1. Sb3Se4 [R-3m, #166]: MS0 density of electronic states g(E) within roughly 0.2 eV on either side of the Fermi level 0.408 states/eV per atom
2. kagome-staircase nickel orthovanadate: hybrid DFT (HSE06) calculated largest gap near EF 3.451 eV, calculated HOMO-LUMO gap 3.451 eV, largest atomic spin magnetic moment 1.702 μB [lab value: band gap = 2.35 eV (Kagome staircase, commensurate antiferromagnetic state, single crystal, 1.6 K, optical absorption), ordered moment = 2.28 μB (single crystal, for Ni, 0.1 K, single-crystal neutron diffraction)]
3. TlMnVCl6 [P312, #149], (11-20) surface plane, 9.5 Å slab: DFT (r2SCAN) magnetic moment 0.78 μB per atom
4. Ir3Al4 [R-3m, #166], (0001) surface plane, 13.5 Å slab: DFT (r2SCAN) E_surf 1.72 J m-2